Simulation summary

- Sr$_{3}$LaWN$_{5}$ (P$\bar{1}$, triclinic): r²SCAN mass density 6.13 g/cc, formation energy with respect to competing phases 77 meV/atom, cohesive energy (E$_{coh}$) 5.30 eV per atom
- Lu2VMnC3 (Cm): r²SCAN highest magnetic moment on any atom 2.16 Bohr magnetons, magnetic polarization J 0.00 T, absolute spin polarisation at the Fermi level 0.00 %, min(E$_{non}$-FM) − E$_{FM}$ -36 meV per magnetic atom
- ZnAlMoS$_{4}$ (Imm2, orthorhombic): r²SCAN calculated smallest direct band-gap energy E$_{g}$,dir 1.46 eV
- LiMn2Pd3 (Pmma): r²SCAN average volume per atom 14.3 Å³ per atom
- SrLa$_{2}$Te$_{4}$ (I$\bar{4}$2d, tetragonal): r²SCAN shear modulus of elasticity 25 GPa, Young's modulus of elasticity 63 GPa
- monoclinic lanthanum nickel manganese oxide: the RPA on the spins' coupling (on r2SCAN+U's orbitals) E$_{AFM}$ − E$_{FM}$ (RPA) 23 meV per magnetic atom, J$_{RPA}$ for the M–X–M superexchange path 11.5 meV
- Zn$_{4}$SiN$_{4}$ (Pbca, orthorhombic): r²SCAN calculated electronic band gap 0.46 eV
- AgScS$_{2}$ (C2, monoclinic): r²SCAN shear modulus of elasticity 26 GPa, Young's modulus of elasticity 69 GPa
- V$_{6}$CSb$_{2}$Te$_{2}$ (R$\bar{3}$m, rhombohedral): PBEsol mass density 7.46 g/cc, formation energy with respect to competing phases 138 meV/atom, DOS at E$_{F}$ 0.72 per eV per atom
- AlSiCN (Pna2$_{1}$, orthorhombic): HSE06 calculated smallest direct band-gap energy E$_{g}$,dir 4.79 eV
- (0001) La$_{5}$GdTh$_{8}$Pu surface (P3m1, trigonal): r²SCAN surface energy 0.73 J/m^2
- Sc$_{5}$Ge$_{2}$ (Ibam, orthorhombic): r²SCAN average volume per atom 20.8 Å³ per atom
- RuV2O7 (P21/c): r2SCAN+rVV10 mass density 5.14 g/cc, formation energy with respect to competing phases 17 meV/atom, cohesive energy (E$_{coh}$) 5.75 eV per atom
- (11$\bar{2}$0) WC-type vanadium mononitride surface: r²SCAN surface energy 3.60 J/m^2
- Gd$_{3}$Sc$_{5}$O$_{12}$ (Ia$\bar{3}$d, cubic): r²SCAN formation energy -3.72 eV per atom
- silicon dioxide (I$\bar{4}$2d, tetragonal): r2SCAN+rVV10 net spin moment 0.00 μB/atom
- (130) LuFe$_{4}$Si$_{2}$ surface (Pnnm, orthorhombic): r²SCAN surface energy 2.10 J/m^2
- zinc-blende chromium monosulfide: r²SCAN calculated electronic band gap 0.00 eV
- zinc-blende ZnO: r²SCAN average volume per atom 11.8 Å³ per atom [experimental value: ZnO (P63mc): volume = 11.80 Å³/atom (diffraction)]
- YSi$_{2}$N$_{3}$ (Pnma, orthorhombic): r²SCAN net spin moment 0.00 μB/atom
- Ti$_{5}$Co$_{8}$Rh$_{2}$In$_{5}$ (I4/m, tetragonal), double counting: fixed, bands: r2scan, kelvin: 600: r2SCAN+DMFT at 600 K with a fixed double counting magnetic-ion PDOS normalized to the total DOS at the poorer DMFT gap edge (0 when the gap is absent or determined by a wide band) 0.00 %
- B1 hafnium monocarbide, compare: elements: RPBE V$_{RPBE}$ 12.80 Å³ per atom, RPBE enthalpy of formation ΔH$_{f}$ at 0 K -0.874 eV per atom [experimental value: formation enthalpy = -208 kJ/mol (NaCl-type)]
- VCoPd$_{5}$Te$_{2}$ (I4mm, tetragonal): r²SCAN formation energy -0.25 eV per atom
- K$_{2}$Ba$_{3}$Pd$_{4}$O$_{8}$ (Pm, monoclinic): r²SCAN mass density 5.52 g/cc, formation energy with respect to competing phases 41 meV/atom, cohesive energy (E$_{coh}$) 4.35 eV per atom